- Nb5Ru (P4/mmm): r2SCAN+D3(BJ) heat of formation -0.16 eV/atom
- SmCoIn5 (P4/mmm): GGA-PBEsol (remark: not the ground state) density of states within about 0.4 eV of the Fermi energy 1.476 states/eV per atom, spin polarization near the Fermi level 69.94 %, largest local spin magnetic moment μ_spin 5.594 Bohr magnetons
- Ni3Cu (010) (C2/m), 7.4 Å film: r²SCAN surface energy 2.34 J/m2
- B3NPAs (Cm), neutral antisite N on the As sublattice (N_{As}), 24-atom cell: GGA-PBEsol (remark: doubtful: this method may have relaxed the cell to another structure than the given one) density of states within about 0.4 eV of the Fermi energy 0.078 states/eV per atom
- AgS2 (Pa-3): LDA density of states within about 0.4 eV of the Fermi energy 0.467 states/eV per atom
- CaFe4Al8 (C2/m): HSE density of states within about 0.4 eV of the Fermi energy 0.288 states/eV per atom, spin polarization near the Fermi level -23.25 %, largest local spin magnetic moment μ_spin 2.588 Bohr magnetons; vs lab value: CaFe4Al8 (I4/mmm): ordered moment = 0.714 μB (for Fe, 4 K, neutron powder diffraction)
- FeZn (P4/mmm): LDA density of states within about 0.2 eV of the Fermi energy 0.433 states/eV per atom, mean Fermi speed 5.074 10⁵ m/s, spin polarization near the Fermi level -38.19 %, largest local spin magnetic moment μ_spin 2.507 Bohr magnetons
- Cs3RbTe2Cl8Br4 (P-4m2): r²SCAN V/N 34.0 Å³/atom
- KInS (Cmcm), (001) surface, 15.0 Å film: LDA ionization potential (IP) 3.92 eV
- Rb2GeClBr3 (Immm): r²SCAN hole effective mass mh* harmonically averaged over directions 0.169 m_0, GH 8.61 GPa, E_VRH 22.49 GPa, polycrystalline Poisson's ratio ν (Hill average) 0.306, polycrystalline longitudinal elastic wave velocity vl 2.962 km s⁻¹, polycrystalline shear wave velocity 1.565 km s⁻¹
- MoCo4Pt (F-43m), vanadium substituting for Mo, 1 in 4: PBEsol+DMFT largest screened d-shell local moment in the paramagnetic phase 0.530 Bohr magnetons, max. d-shell μ_inst 1.942 Bohr magnetons
- famatinite-type Cu3AsSe4, Cr substituting for As (Cr_{As}), 1 in 4: HSE (remark: doubtful: it includes the strain energy of another functional's geometry) substitution energy E_sub -0.43 eV
- KNaCd2Sb2 (11-20) (P-3m1), 9.6 Å film: r²SCAN EA 2.93 eV
- Cu3Si (tricopper silicide), (0001)-oriented slab, about 8 Å thick: BLYP (remark: doubtful: the k-mesh, or the interpolation on it, may be too coarse) workfunction 4.37 eV
- Y3LuSc4In2N10 (C2): MACE-MPA-0 (machine-learned potential) V/N 12.9 Å³/atom
- TiNb (001) (P4/nmm), 12.9 Å film: r²SCAN mean nearest-neighbour distance 2.795 Å, z_max − z_min of the slab's atomic positions 11.20 Å, smallest interatomic separation 2.769 Å